Calculated properties

Ge3 S2 Se1 Sn1 Te1 (space group Cm) | MACE-MPA-0 (machine-learned potential) | V/N: 24.8 Å³/atom
cesium rubidium scandium fluoride (Cs₂RbScF₆) (space group Fm3̄m) | DFT-HSE06 | calculated band gap: 8.65 eV
La-Ru-Al-Ga compound La₄Ru₄AlGa (space group C2) | DFT-r2SCAN | formation energy: -0.44 eV atom⁻¹
Ce1 O6 Sb1 Zr1 (space group P312) | PBEsol+SOC | density of states within about 0.2 eV of the Fermi energy: 0.713 states/eV per atom | largest on-site spin moment: 0.729 Bohr magnetons | maximum magnitude of the site-projected orbital moment: 0.736 Bohr magnetons
C3 Ge3 Si4 (space group Cm), at 12 GPa | DFT-PBEsol (remark: doubtful: the k-mesh, or the interpolation on it, may be too coarse) | density of states within about 0.2 eV of the Fermi energy: 0.123 states/eV per atom
tungsten vanadium oxide (WV₂O₆) (space group C2), spins ferromagnetic | DFT-HSE06 (remark: doubtful) | calculated band gap: 0.65 eV
O1 Si1 Sr3 (space group Pnma), +1.2% biaxial strain in the (001) plane | DFT-PBEsol | V/N: 25.3 Å³/atom; vs experiment: unstrained O1 Si1 Sr3 (Pnma): volume = 25.54 Å³/atom (diffraction)
ReNi2Pd2Cu3 (space group P4mm) | r²SCAN-L | magnetization M: 0.26 μB/atom